Computed values

Formula  Space group  measured  Theory  Result
γ-CuBr  F-43m  C11 43.5 GPa, C12 34.9 GPa  vdW-DF2  shear modulus of a randomly oriented polycrystal 9.03 GPa; isotropic modulus of elasticity E 24.9 GPa; isotropic Poisson's ratio 0.380; c<sub>11</sub> 41.1 GPa; c<sub>12</sub> 31.3 GPa; c<sub>13</sub> 31.3 GPa
mullite-type Bi<sub>2</sub>Ga<sub>4</sub>O<sub>9</sub>  -  band gap 2.75 eV (powder)  LAK  calculated band gap 3.4 eV